First-principles data

According to LDA, Sc3IrZn2 in P4/mmm has a density of states within about 0.4 eV of the Fermi level of 0.697 states/eV per atom.

According to LDA, TaNbO5 in Pm (+0.8% biaxial strain in the (001) plane) has a volume of 13.7 Å³/atom.

At the rVV10 level, C26H8Br2F14N2O4 in P-1 shows a bulk modulus of 14 GPa.

At the HSE06 level, YCoMn in Pmma shows an elastic Debye temperature of 349.8 K.

At the r2SCAN level, BaZn2Si in P63/mmc (remark: doubtful) shows a mean distance to the nearest neighbour of 2.775 Å and a mean distance from the Zn site to its 7 nearest neighbours of 2.811 Å.

At the PBEsol level, FeSi2 in Cmce (-3% biaxial strain in the (100) plane) shows a hole mass (harmonic mean over directions) of 0.865 m_e, an energy relative to the unstrained cell of 35.22 meV/atom and a mean in-plane stress, positive in tension of -16.24 GPa. Experimentally, unstrained FeSi2 (Cmce) has a hole mass of 0.9 m_e (multi-band fit to Udono's measured conductivity).

At the PBEsol level, ordered Sn1.5Si1.5Pb2 in Imm2 shows a volume of 32.2 Å³/atom.

At the PBEsol level, Ba4Ni in Fdd2 (+1% biaxial strain in the (001) plane) shows a volume of 48.5 Å³/atom.

At the r2SCAN level, Al3BN3Sb in Amm2 shows a density of 4.021 g/cm³, a mean distance to the nearest neighbour of 1.802 Å, a lattice constant a of 3.156 Å, a lattice constant b of 7.887 Å, a lattice constant c of 8.480 Å and a mean distance from the N site to its first shell of neighbours of 1.772 Å.

According to PBEsol, Na4CuI5 in R-3m has a formation energy of -1.12 eV/atom.

According to MACE-MPA-0+D3(BJ) (machine-learned potential), Pb2TiSnO6 in Pmm2 has a lowest optical phonon at the zone centre (negative if imaginary) of -48.07 cm⁻¹.

According to PBEsol, Cd2PtSn in Cmc21 (+0.5% uniaxial strain along [001]) has a volume of 20.3 Å³/atom.

According to AM05, Sc4AsTeSeS in Imma (Imma order with 50% unlike pairs) (remark: doubtful: it includes the strain energy of another functional's geometry) has a formation energy of -1.60 eV/atom.

According to PBEsol, InAl4Sb4As in I-4 (remark: doubtful) has a mean electronic relative permittivity of 12.65 and a long-wavelength refractive index (mean over directions) of 3.557.

According to WC+U, FrCrS2 in R-3m (spins parallel) has a largest spin moment on one atom of 3.094 μB.

According to PBEsol, ordered K0.25Rb0.75LiTe in I4mm (-1% biaxial strain in the (001) plane) has a computed smallest direct gap of 2.357 eV.

According to PET-OMat-S (machine-learned potential), ordered Al2Si0.5Ge0.5S5 in P1 has a formation energy of -0.77 eV/atom.

According to LDA, Se2I in C2/m has a formation energy of -0.18 eV/atom.

According to r2SCAN, AuIn3Bi3 in I4mm (remark: doubtful) has a density of states within about 0.2 eV of the Fermi level of 0.427 states/eV per atom.

At the HSE12 level, Ti5W4Al in P4/mmm shows a volume of 16.0 Å³/atom.

At the HSE03 level, TiZnCd2 in P4/mmm (on the lattice of TiZnIn2) (remark: doubtful: differences from other cells or methods may come from unequal k-meshes, smearings or other settings) shows a shear modulus (Hill average) of 38.62 GPa, a Young's modulus (Hill average) of 98.75 GPa, an elastic constant C11 of 109.1 GPa, an elastic constant C12 of 48.69 GPa, an elastic constant C13 of 60.87 GPa and an elastic constant C33 of 110.6 GPa.

According to LDA, IrAgCu2Al4 in P3m1 has a density of states within about 0.2 eV of the Fermi level of 0.235 states/eV per atom.

According to BEEF-vdW, Sr6FeCoC8 in P-1 (on the lattice of Ba6FeCoC8) has a computed band gap of 0.00 eV.

At the r2SCAN level, ZnAl2B6 in P63/mmc shows a formation energy of 0.05 eV/atom.

At the PBEsol level, LiLuS2 in R-3m shows a static dielectric constant of 17.5.

According to WC, Mo2Al3 in I4/mmm (+2.4% biaxial strain in the (001) plane) has a density of states within about 0.2 eV of the Fermi level of 0.513 states/eV per atom.

At the PET-MAD-S 1.6 (machine-learned potential) level, Sc2BiSe in Pmmn shows a formation energy of -1.30 eV/atom.

According to LDA, RhCo3 in Imm2 (remark: without LO-TO splitting) has a highest zone-center phonon frequency of 318 cm-1.

At the PBEsol level, Mn3WO6 in R-3 (remark: not the ground state) shows a mean electron effective mass of 1.68 m_e.

According to OFR2, Ti2Cu3Ag3 in Pmm2 (+2.4% biaxial strain in the (001) plane) has a density of states within about 0.2 eV of the Fermi level of 0.709 states/eV per atom.

According to r2SCAN, CuAgBiF8 in Cm (-0.75% uniaxial strain along [100]) has a lattice constant a of 9.211 Å, a lattice constant b of 7.137 Å, a lattice constant c of 4.926 Å, a density of 5.533 g/cm³, a mean distance to the nearest neighbour of 1.956 Å and a shortest distance from F to its first shell of neighbours of 1.848 Å.

At the r2SCAN level, Ru4Cu3Ag2 in Imm2 shows a longest distance from Ag to its first shell of neighbours of 2.842 Å.